An As dopant on a S site (site 2 of 6) in ordered Cd0.5Hg0.5S (Pmm2) (16.7% As) was studied in PBE, where its lattice constant a equals 4.185 Å, its lattice constant b equals 4.176 Å, its lattice constant c equals 18.52 Å, its mean distance from the doped site to its 4 nearest neighbours equals 2.665 Å and its change in volume per atom equals 1.577 %.
A S dopant on a N site in GaBNP (P-6m2) (1 in 9) was studied in PBE+D3(BJ), where its lattice constant a equals 3.220 Å, its lattice constant c equals 6.565 Å, its mean distance from the doped site to its 3 nearest neighbours equals 2.235 Å and its change in volume per atom equals -1.166 %.
Within PBEsol, Ru3Pt intermetallic (P-6m2) (under -1% of biaxial strain in the (0001) plane) is found to have a lattice constant a of 2.680 Å and a lattice constant c of 17.46 Å.
Br substituting for Se (site 6 of 7) in TiPt3SSe7 (Pm) (7.14% Br) was studied in r²SCAN+D3(BJ), where its lattice constant a equals 6.245 Å, its lattice constant b equals 3.655 Å, its lattice constant c equals 11.28 Å, its mean distance from the doped site to its 3 nearest neighbours equals 2.655 Å and its change in volume per atom equals 0.303 %.
ordered Hf0.5Zr0.5Se1.5S1.5 (Pm) was studied in PBE+D3(BJ), where its lattice constant a equals 5.243 Å, its lattice constant b equals 3.647 Å and its lattice constant c equals 9.089 Å.
Within PBE, Zr3N2 (R-3c) is found to have a lattice constant a of 5.653 Å, a lattice constant c of 15.73 Å, a density of 6.904 g/cm³, a mean distance to the nearest neighbour of 2.268 Å and a shortest distance between two atoms of 2.268 Å.
Within PBEsol, a Ta dopant on a Hf site in ordered Hf0.25Zr0.75 (P6_3/mmc) (1 in 6) is found to have a lattice constant a of 6.333 Å, a lattice constant c of 5.074 Å, a mean distance from the doped site to its 12 nearest neighbours of 3.111 Å and a change in volume per atom of -0.840 %.
A Hf dopant on a Ta site in M'-type yttrium tantalate (1 in 4) was studied in PBE, where its lattice constant a equals 5.179 Å, its lattice constant b equals 5.501 Å, its lattice constant c equals 5.346 Å, its mean distance from the doped site to its 6 nearest neighbours equals 2.109 Å and its change in volume per atom equals 0.190 %.
Within PBEsol, a Pb dopant on a Ta site in Ti2VTa2C5 (titanium vanadium tantalum carbide) (R-3m) (16.7% Pb) is found to have a lattice constant a of 3.089 Å, a lattice constant c of 37.65 Å, a mean distance from the doped site to its 6 nearest neighbours of 2.323 Å and a change in volume per atom of 2.642 %.
Mn substituting for Fe (site 1 of 4) in Fe7Co4Ni3 (P4/mmm) (14.3% Mn) was studied in PBE, where its lattice constant a equals 2.784 Å, its lattice constant c equals 21.07 Å, its mean distance from the doped site to its 12 nearest neighbours equals 2.596 Å and its change in volume per atom equals 1.284 %.
D022 NbAl3 (I4/mmm) was studied in PBEsol, where its lattice constant a equals 3.823 Å and its lattice constant c equals 8.569 Å. When it is measured, a = 3.845, c = 8.601 Å (diffraction).
Within PBE, LiGaS2 (lithium thiogallate) (I-42d) is found to have a lattice constant a of 5.638 Å and a lattice constant c of 10.45 Å.